GGA-PBEsol predicts that Ti₃NbO₈ (Cm) has an E_f of -2.99 eV atom⁻¹. GGA-PBEsol predicts that SnSrLi₂S₄ (I4̄2m) (under an applied pressure of 1 GPa) has a directionally averaged hole effective mass (harmonic mean) of 0.747 m_e. LDA predicts that cubic strontium molybdate(IV) (under an applied pressure of 2 GPa) has a volume per atom of 12.0 Å³/atom. GGA-PBEsol predicts that alpha-Ga4GeO8 (C2/m) has a volume per atom of 10.9 Å³/atom. As measured, it has a volume of 10.84 Å³/atom (diffraction). PET-OMat-S (machine-learned potential) predicts that SnGe₃Si₂N₈ (Imm2) ((001) plane strained biaxially by +2%) has a volume per atom of 10.4 Å³/atom. PBE+U predicts that Eu₂Ca₂Li₅As₅ (Cmcm) has a magnetization M of 1.00 μB per atom. PET-OMAD-S (machine-learned potential) gives NiIrGe₂ (Pmn2₁) ((001) plane strained biaxially by +3%) a strain energy of 16.65 meV/atom and an avg. in-plane stress (+ = tension) of 6.014 GPa. LDA gives SnMgO₂ (P3m1) (in the MgZnO₂ lattice) a near-Fermi-level density of states (DOS, window half-width ≈ 0.2 eV) of 0.122 states/eV per atom. GGA-PBE gives Si2CO6 (C222) an E_f of -2.08 eV atom⁻¹. r²SCAN gives Sn₂Cd₂GeO₈ (C2/m) an E_f of -1.57 eV atom⁻¹. PET-OMat-S (machine-learned potential) gives TaSi4C5 (P3m1) a volume per atom of 11.2 Å³/atom. SevenNet-l3i5 (machine-learned potential) predicts that MgAl2HfO6 (Imm2) has a volume per atom of 9.7 Å³/atom.